| Compound | Space group | Case | Method | Remark | Theoretical E$_{g}$ (direct) [eV] | measured |
|---|---|---|---|---|---|---|
| cubic SrTiO3 | Pm-3m | - | vdW-DF-cx | - | 2.185 | smallest direct gap = 3.75 eV (perovskite, ellipsometry) |
| monoclinic HfO$_{2}$ | - | at 6 GPa | HSE06@PBE | - | 6.206 | HfO2 (monoclinic, P21/c) at ambient pressure: smallest direct gap = 5.61 eV (powder, 300 K, diffuse reflectance) |
| BiNbO$_{4}$ | No. 65 | - | PBEsol | - | 1.345 | BiNbO4 (P-1): band gap = 3.36 eV (powder, diffuse reflectance) |
| S | No. 154 | - | HSE06@PBE | - | 3.092 | - |
| TiO$_{2}$ | No. 154 | - | r2SCAN | - | 3.988 | TiO2 (anatase, I41/amd): smallest direct gap = 3.98 eV (experiment quoted from earlier work) |
| GaB$_{3}$N$_{3}$P | No. 25 | - | LDA | - | 1.606 | - |
| ordered Mg$_{0.5}$Zn$_{0.5}$O | No. 26 | +1.6% uniaxial strain along [100] | HSE06@PBE | - | 3.827 | Mg0.5Zn0.5O (alloy, P63mc): band gap = 4.5 eV (film) |
| Cs2Pb2F3I3 | Pmm2 | - | HSE06@PBE | - | 3.451 | - |
| KBiO$_{2}$ | No. 166 | - | PBE+D3 | - | 1.649 | - |
| ordered CdS$_{0.25}$Se$_{0.75}$ | No. 8 | - | PBE0@PBE | - | 2.049 | - |
| β-InSe | - | - | PBE+D3(BJ) | - | 0.362 | band gap = 1.27 eV (300 K, optical absorption) |
| Cu$_{2}$InGaO$_{4}$ | No. 164 | - | r2SCAN+rVV10 | - | 1.519 | - |
| In4GaAs5 | Imm2 | - | r2SCAN | doubtful: the gap is so narrow that the bands may be crossed or inverted | 0.144 | In0.8Ga0.2As (alloy, zinc blende, F-43m): band gap = 0.52 eV (film, 300 K, photoluminescence) |
| cubic InP | No. 216 | +1.2% shear strain between [110] and [001] | GW (G₀W₀@PBE) | - | 0.987 | unstrained InP (cubic (-43m), F-43m): band gap = 1.35 eV |
| LiBiZr$_{2}$O$_{6}$ | No. 146 | - | PBE+U | - | 3.168 | - |
| low cristobalite (SiO$_{2}$) | - | - | PBEsol | - | 5.551 | SiO2 (P42/mnm): optical gap = 8.75 eV (single crystal, 290 K, optical absorption threshold) |